N_{O} in silver monoxide in P4_2/mmc, #131 (12.5% N-doped) was studied in PBE, where its density of states N(E) averaged over approximately EF ± 0.4 eV equals 0.440 states/eV per atom.
Within PET-MAD-S 1.6 (machine-learned potential), a neutral Ta vacancy (site 2 of 2) in TaC in P63mc (32-atom cell, Ta-rich) is found to have an E_f of 3.9 eV.
Within PBEsol, a (110)-oriented β-silicon carbide surface (H-passivated thin film, t = 20.0 Å) is found to have a slab thickness between the outermost non-H nuclei of 18.50 Å and a minimum interatomic distance excluding H atoms of 1.871 Å.
Within r²SCAN+rVV10, a (0001)-oriented ilmenite LN surface (14.2 Å thin film) is found to have an E_surf of 0.5 J m⁻².
Within LAK, a neutral H interstitial in ZrNb3C2N2 in P3m1 (32-atom cell) is found to have a density of states N(E) averaged over approximately EF ± 0.4 eV of 0.330 states/eV per atom.
Within PBEsol, Ga3ScO6 in R3, #146 is found to have a GH of 78.24 GPa, an aggregate Young's modulus Y (VRH) of 202.8 GPa, a highest zone-center phonon frequency of the computed cell of 656.6 1/cm, a mixing enthalpy with respect to R-3 Sc2O3 and R-3 Ga2O3 of 34.13 meV per atom, a ν_VRH of 0.296 and a polycrystalline longitudinal sound velocity of 6.981 km s⁻¹.
In the lab, MgZnO2 (alloy, P63mc) shows a band gap of 4.5 eV (film). Within r2SCAN, MgZnO2 in P-6m2 is found to have a calculated minimum direct band gap of 2.548 eV.
Measurements on bulk Li2O (Fm-3m) find a band gap of 8.0 eV (single crystal). Within HSE06@PBE, a (111)-oriented antifluorite lithia surface (7.9 Å thin film) is found to have a calculated electronic band gap of 4.3 eV.
Within HSE06, vanadium at the tellurium position in Cu2Na2TeO6 in C2/m, #12 (1 out of 4) is found to have a total spin magnetic moment of the cell of 1 μ_B and a highest spin magnetic moment among all atomic sites of 0.732 μ_B.
Within PBEsol, Mn2ZnAl in P4/mmm is found to have a stiffness matrix element C12 of 46.10 GPa, a stiffness matrix element C13 of 108.6 GPa, a stiffness matrix element C33 of 159.3 GPa, a stiffness matrix element C44 of 126.0 GPa and a highest spin magnetic moment among all atomic sites of 2.528 μ_B.
Within r2SCAN, a (10-10)-oriented CrTiC2 surface in R-3m, #166 (3.4 Å thin film) (remark: doubtful) is found to have a density of states N(E) averaged over approximately EF ± 0.2 eV of 0.762 states/eV per atom.
Mn_{W} in WGeSi in I4mm, #107 (1 out of 9) was studied in PW91 (remark: doubtful: it includes the strain energy of another functional's geometry), where its substitutional energy equals 0.4 eV.
Within PBE+D3(BJ), Bi3Sb3Se2STe6 in Cm, #8 is found to have a density of 7.128 g/cm³, a mean NN distance of 2.992 Å, a unit cell dimension a of 7.322 Å, a b lattice parameter of 12.69 Å, a unit cell dimension c of 10.07 Å and a cell angle beta (conventional cell) of 104.0 deg.
When GeSe (Pnma) is measured, the formation enthalpy is -50.3 kJ/mol (298.15 K, fluorine combustion calorimetry). rhombohedral germanium monoselenide was studied in LDA, where its enthalpy of formation equals -0.3 eV per atom.
a (100)-oriented NiCoMn2P2 surface in Pmn2_1, #31 (3.4 Å thin film) was studied in PBEsol, where its magnetic moment per atom equals 1.2 μ_B/atom.
Within PBEsol, the (11-20) surface of CdMnSeTe in R3m (6.5 Å film) (remark: not the ground state) is found to have a magnetic moment per atom of 1.2 μ_B/atom.
Within LDA, the (001) surface of orthorhombic NiGe in Pnma (5.7 Å film) (remark: doubtful: it includes the strain energy of another functional's geometry) is found to have an E_surf of 1.8 J m⁻².
Neutral Si_{S} (next to 2 Si) in ordered Sn0.5Si0.5S2 in P-4m2, #115 (supercell size: 24 atoms, reference: pure elements) was studied in r²SCAN+rVV10, where its E_f equals 3.1 eV.
A 2D slab of ordered HfSe1.5S1.5 in Pm, #6 (number of layers: 2) was studied in PBE+D3(BJ) (remark: doubtful: the gap is so narrow that the bands may be crossed or inverted), where its calculated minimum direct band gap equals 0.272 eV.
The (10-10) surface of Al6SbAs5 in P31m (12.2 Å film) was studied in PBEsol, where its E_vac − E_CBM equals 4.0 eV.
a (010)-oriented MgSnO2 surface in P2_1/m, #11 (5.3 Å thin film) was studied in PBEsol, where its calculated electronic band gap equals 1.5 eV.
Experiment gives MoSe2 (R3m) an optical gap of 1.54 eV (nanostructure, 1 layer, photoluminescence). 3R-molybdenum diselenide in R3m, #160 was studied in PBE0@PBE, where its calculated electronic band gap equals 1.8 eV.
Experiment gives NaBr (Fm-3m) a surface energy of 0.178 J/m² ((001) face, extrapolated to 0 K, cleavage or contact angle). Within PBEsol, a (110)-oriented rock-salt sodium bromide surface in Fm-3m, #225 (8.4 Å thin film) is found to have an E_surf of 0.3 J m⁻².
The (11-20) surface of WCo in P-6m2 (8.1 Å film) was studied in EAM (force field), where its E_surf equals 2.4 J m⁻².
A sheet of SnGeNBr was studied in HSEsol, where its calculated electronic band gap equals 1.3 eV.
Bi substituting for S (site 1 of 4) in W3MoS8 in P-6m2 (1 in 24) was studied in rVV10 (remark: doubtful), where its total spin magnetic moment of the cell equals 0.500 μ_B and its highest spin magnetic moment among all atomic sites equals 0.081 μ_B.
Within PBE, the (11-20) surface of AuNiPdSn in P3m1 (8.0 Å film) is found to have a density of states N(E) averaged over approximately EF ± 0.2 eV of 0.572 states/eV per atom.
Within PBE, the (10-10) surface of hcp Y in P63/mmc (15.6 Å film) (remark: doubtful: it includes the strain energy of another functional's geometry) is found to have an E_surf of 1.0 J m⁻².
ordered Sn2.5Ge0.5N4 in Pm, #6 was studied in HSE06+D3(BJ)-ATM, where its calculated electronic band gap equals 1.6 eV.
Neutral V_{O} (site 2 of 5) in triarsenic acid in P-1, #2 (supercell size: 36 atoms, reference: pure elements) was studied in rev-vdW-DF2, where its E_f equals 2.8 eV.
Within PBE, cadmium selenate in Cmcm, #63 is found to have a density of 4.669 g/cm³, a mean NN distance of 1.771 Å, a unit cell dimension a of 5.697 Å, a b lattice parameter of 8.669 Å, a unit cell dimension c of 7.356 Å and a mean Cd–neighbor distance (6 nearest neighbors) of 2.333 Å.
A 2D slab of Hg2PBr in R3m, #160 (number of layers: 2) was studied in PBE+D3(BJ), where its cleaving energy equals 0.3 J m⁻².